First-principles data

Q: What does LDA give for the (110) surface of HfSiO4 (space group F-43m) (8.8 Å film)?
A: The ionization potential is 6.21 eV.

Task: estimate the PET-OMat-S (machine-learned potential) result for the (010) CrN₃Ti₂ surface (space group Immm, no. 71) (8.3 Å thick film).
Answer: surface energy 0.85 J/m²

Q: What does PBE give for the (11-20) surface of Al2PAs (space group P3m1) (4.0 Å film)?
A: The electron affinity is 3.71 eV.

Experimentally, GaTe0.5Se0.5 (alloy, monoclinic, C2/m) has a band gap of 1.8 eV (nanostructure, photoluminescence).
Q: What does PBE+D3(BJ) give for a neutral vacancy on the Te sublattice in Ga₂SeTe (space group P6̄m2, no. 187) (32 atoms per supercell) (remark: doubtful)?
A: The calculated widest gap near the Fermi level is 0.248 eV.

Task: estimate the PBE result for a neutral Si-on-Ge antisite (site 4 of 5) in GeSi (space group Imm2, no. 44) (in the germanium-rich limit, using a cell of 50 atoms).
Answer: defect formation energy -0.08 eV

Task: estimate the PBEsol result for B₄ScY (space group Immm, no. 71).
Answer: density of states within about 0.4 eV of the Fermi level 0.318 states/eV per atom, Drude plasma energy (mean over directions) 5.235 eV, resistivity times mean free path, ρλ (mean over directions) 10.81 10⁻¹⁶ Ω m² and energy of mixing from ScB2 and YB2 in the P6/mmm structure 39.53 meV/atom

Q: What does PET-OMat-S (machine-learned potential) give for the (11-20) surface of MgCdZnTe3 (space group P3m1) (4.5 Å film)?
A: The surface energy is 0.19 J/m².

Q: What does PET-OMat-S+D3(BJ) (machine-learned potential) give for AgClCu₂S₃Te (space group Cm, no. 8)?
A: The energy of formation is -0.28 eV per atom.

Q: What does PBE give for a thin film exposing the (112̄0) face of MoC (molybdenum monocarbide) (roughly 7 Å in thickness, outermost C sites occupied by Si)?
A: The work function is 4.74 eV.

Experiment gives SiO2 (amorphous) an ionisation energy of 9.4 eV.
Q: What does r2SCAN give for a (001) slab of stishovite (silicon(IV) oxide) (space group P4₂/mnm, no. 136) (8.0 Å thick film)?
A: The ionization potential is 7.08 eV.

Task: estimate the HSE06 result for GeO₄Sn (space group Immm, no. 71).
Answer: calculated band gap 2.48 eV

Task: estimate the PBEsol result for the (11-20) surface of InScZnO4 (space group R3m) (6.8 Å film).
Answer: calculated band gap 1.90 eV

Q: What does r2SCAN give for the (010) surface of MnPd4Zn (space group P21/m) (8.3 Å film) (remark: not the ground state; doubtful)?
A: The spin polarisation near the Fermi level is -1.45 %.

Q: What does PBEsol0 give for substitutional Pb on the Al site (site 1 of 2) in AlGaInN₃ (space group P3m1, no. 156) (1 of 6 replaced)?
A: The calculated widest gap near the Fermi level is 1.034 eV and the calculated gap between filled and empty levels is 0.000 eV.

Q: What does PBEsol give for substitutional Bi on the Sn site in Ge₃Si₂Sn (space group P3m1, no. 156) (1 of 4 replaced)?
A: The substitution energy is 0.89 eV.

Q: What does PBE give for a neutral vacancy on the P sublattice in Al₂PSb (space group P4̄m2, no. 115) (32 atoms per supercell)?
A: The mean outward shift of the defect site's first shell of neighbours is -0.254 Å and the largest shift of a host atom is 0.505 Å.

Task: estimate the PBE result for the (001) surface of Ta2B (space group Pbcn) (5.6 Å film) (remark: doubtful: it includes the strain energy of another functional's geometry).
Answer: surface energy 2.91 J/m²

Task: estimate the PBE+D3(BJ) result for an ultrathin sheet of GaInSe₂ (space group Cm, no. 8) (1 monolayer).
Answer: cleavage energy 0.30 J/m²

Q: What does PBEsol give for the (11-20) surface of LaAgF4 (space group R-3m) (8.3 Å film)?
A: The calculated smallest direct gap is 2.583 eV.

Task: estimate the PBE+U result for Hf₂O₈TiZr (space group C222, no. 21).
Answer: calculated band gap 3.16 eV

Task: estimate the PBEsol result for the (110) Heusler Co₂FeGe surface (space group Fm3̄m, no. 225) (8.0 Å thick film).
Answer: mean distance to the nearest neighbour 2.389 Å, distance between the film's outermost nuclei 6.280 Å and shortest distance between two atoms 2.339 Å

Task: estimate the PBE+D3(BJ) result for WMo3Se6Te2 (space group Pm).
Answer: mean distance from Se to its 3 nearest neighbours 2.536 Å

Q: What does PBE+D3 give for an ultrathin sheet of SbBr₃ (antimony(III) bromide) (space group C2/m, no. 12) (1 monolayer)?
A: The calculated band gap is 2.48 eV.

Task: estimate the r2SCAN result for a (001) film of AgCuSn (about 13 Å thick, with In for the outermost Sn).
Answer: density of states within about 0.2 eV of the Fermi level 0.440 states/eV per atom